crystal	symmetry	case	observed	theory	volume [Å³ per atom]
Ti<sub>3</sub>VC<sub>2</sub>N<sub>2</sub>	Cm	-	-	DFT-PBEsol	9.3
CoNiAl	I4mm	-1.5% uniaxial strain along [110]	-	DFT-PBE	11.6
HfWS5	I4mm	at 3 GPa	-	PET-OMAD-S (machine-learned potential)	31.4
delafossite PdCoO<sub>2</sub>	-	pressure: 6 GPa	-	PET-OMat-S (machine-learned potential)	10.2
GaN	-	pressure: 1.5 GPa	GaN (P63mc) at ambient pressure: volume 11.52 Å³/atom (diffraction)	rVV10	11.8
CrSi	P213	+1% uniaxial strain along [111]	unstrained CrSi (P213): volume 12.33 Å³/atom (diffraction)	CHGNet 0.3.0 (machine-learned potential)	12.2
Hf<sub>5</sub>Ti<sub>3</sub>N<sub>8</sub>	C2/m	-	-	MACE-MPA-0 (machine-learned potential)	11.0
HfTiO<sub>4</sub>	Pmmm	-3.6% uniaxial deformation along [100]	-	DFT-PBEsol	11.3